Computed values

DFT-LDA predicts that ordered CoGe0.5Si0.5 (P21/m, #11) has a net magnetic moment of 0.0 μB/atom.
DFT-LDA gives Pt2Co4IrPd (P2/c, #13) (2/2 superlattice) a net magnetic moment of 1.0 μB/atom.
DFT (PBE) gives Co6VTa (Cmme, #67) (2/2 superlattice) a net magnetic moment of 0.5 μB/atom.
r2SCAN meta-GGA predicts that NiCoRu (P3m1, #156) has a net magnetic moment of 1.0 μB/atom.
WC predicts that calcite-type manganous carbonate (remark: not the ground state) has a net magnetic moment of 1.0 μB/atom.
In the lab, Fe (Im-3m) shows a saturation moment per atom of 2.218 μB. RPBE predicts that bcc elemental iron (Im-3m, #229) has a net magnetic moment of 2.1 μB/atom.
WC gives Ni2PdFe (P4/mmm, #123) a net magnetic moment of 1.2 μB/atom.
HSE06 hybrid DFT predicts that a free-standing 2D crystal of NiClBr has a net magnetic moment of 0.7 μB/atom.
r2SCAN meta-GGA gives a sheet of FeI2 a net magnetic moment of 1.3 μB/atom.
optB86b-vdW gives hexagonal NiMnGe (P63/mmc, #194) a net magnetic moment of 0.9 μB/atom.
DFT (PBE) gives MoReW2Se8 (P-6m2, #187) (2/2 superlattice) a net magnetic moment of 0.0 μB/atom.
DFT-LDA gives a free-standing 2D crystal of FeBr2 (iron dibromide) (bilayer, one layer rotated by 180°, Br over deeper-lying Br) a net magnetic moment of 1.3 μB/atom.
HSE03 predicts that Mn2Ni2SeSTe2 (P3m1) (2 + 2 superlattice) (remark: doubtful) has a net magnetic moment of 0.8 μB/atom.
As measured, FeB (Pnma) has a saturation moment per atom of 0.56 μB (extrapolated to 0 K). r2SCAN meta-GGA predicts that FeB (iron monoboride) (Pnma, #62) has a net magnetic moment of 0.9 μB/atom.
revPBE gives Ni3Pt3Mn2 (Pmmm, #47) a net magnetic moment of 1.2 μB/atom.
RPBE predicts that Cd2EuSbAs (P3m1, #156) (1/1 superlattice) has a net magnetic moment of 1.4 μB/atom.
LDA (VWN) gives Fe2PtNi (P4/mmm, #123) (2/2 superlattice) a net magnetic moment of 1.6 μB/atom.
DFT (PBE) predicts that Zn2Al2Ni3Mn (P4mm, #99) (2/2 superlattice) has a net magnetic moment of 0.3 μB/atom.
DFT-LDA predicts that Co3Pd (Imm2) has a net magnetic moment of 1.3 μB/atom.
r2SCAN meta-GGA gives NiFe2B3 (Cmcm, #63) a net magnetic moment of 0.4 μB/atom.
When Co0.75Mn0.25 (alloy, Fm-3m) is measured, the saturation moment per atom is 0.5 μB (magnetisation). optB86b-vdW gives MnCo3 (Pmm2) (remark: doubtful) a net magnetic moment of 0.4 μB/atom.
DFT (PBE) predicts that NiMnInAl (P4/mmm, #123) (2/2 superlattice) has a net magnetic moment of 0.6 μB/atom.
DFT-LDA gives InAlCu2O4 (P3m1, #156) (2/2 superlattice) a net magnetic moment of 0.0 μB/atom.
DFT (PBEsol) gives Ni2PtPdCo2 (P3m1, #156) (1/1 superlattice) a net magnetic moment of 0.9 μB/atom.